| crystal | symmetry | system | theory | remark | result | measured |
|---|---|---|---|---|---|---|
| cubic AgPb | Pm-3m, no. 221 | - | DFT-r2SCAN | - | computed band gap 0.00 eV | - |
| LuZrPt3Au | Cm | - | SevenNet-l3i5 (machine-learned potential) | - | volume 18.5 Å³ per atom | - |
| beta-LiGaO2(100) | - | 5.4-Å-thick slab | DFT-HSE06 | - | ionization potential 7.13 eV | - |
| trigonal ordered WS0.5Se1.5 | P3m1, no. 156 | substitutional Br on the Se site (BrSe) (site 1 of 3), substituted fraction x = 1/12 | PBE+D3(BJ) | - | lattice constant a 3.238 Å | - |
| α-GeTe | R3m | (11-20) surface, 8.3 Å film | PW91 | - | computed band gap 0.58 eV | bulk GeTe (distorted rock salt, R3m): band gap 0.6 eV |
| hexagonal Al2CO(11-20) | P-6m2, no. 187 | 5.1-Å-thick slab | HSE06@PBE | - | electron affinity 2.64 eV | - |
| monoclinic Sn2Si2Ge3C(010) | Cm, no. 8 | 5.8-Å-thick slab | DFT-r2SCAN | doubtful | density of states within about 0.2 eV of the Fermi level 0.268 states/eV per atom | - |
| 2H-MoSe2 | P63/mmc | neutral H interstitial, 24-atom cell | r2SCAN+rVV10 | doubtful | net spin moment of the cell 0.312 μB; largest spin moment on one atom 0.079 μB | - |
| rhombohedral ordered Cd0.2Zn0.8Se(11-20) | R3m, no. 160 | 4.0-Å-thick slab | DFT-PBE | doubtful: it includes the strain energy of another functional's geometry | surface energy 0.21 J/m² | - |
| thortveitite-type Y2Si2O7(110) | - | 5.4-Å-thick slab | GLLB-SC | - | computed band gap 8.03 eV | - |
| trigonal ordered W0.5Mo0.5S0.75Se1.25 | P3m1, no. 156 | neutral Se-on-W antisite (SeW) (next to 3 S and 3 Se), 36-atom simulation cell, with respect to the elemental phases | DFT-PBE | doubtful: it includes the strain energy of another functional's geometry | defect formation energy 5.57 eV | - |
| 2H-AlN(10-10) | - | 5.4-Å-thick slab | DFT-PBEsol | - | computed smallest direct gap 2.672 eV | bulk AlN (P63mc): band gap 6.02 eV (298 K, direct) |